Rb3V5O14 (P31m): calculated and measured properties

### Volume
| source | value | notes |
|---|---|---|
| expt. | 15.78 Å³/atom | 293 K, diffraction |
| expt. | 15.76 Å³/atom | 296 K, diffraction |
| r2SCAN+rVV10 | 15.2 Å³/atom | calculated |
| r2SCAN+U | 15.86 Å³/atom | calculated |
| r2SCANh | 15.75 Å³/atom | calculated |
| DFT (r2SCAN) | 15.85 Å³/atom | calculated |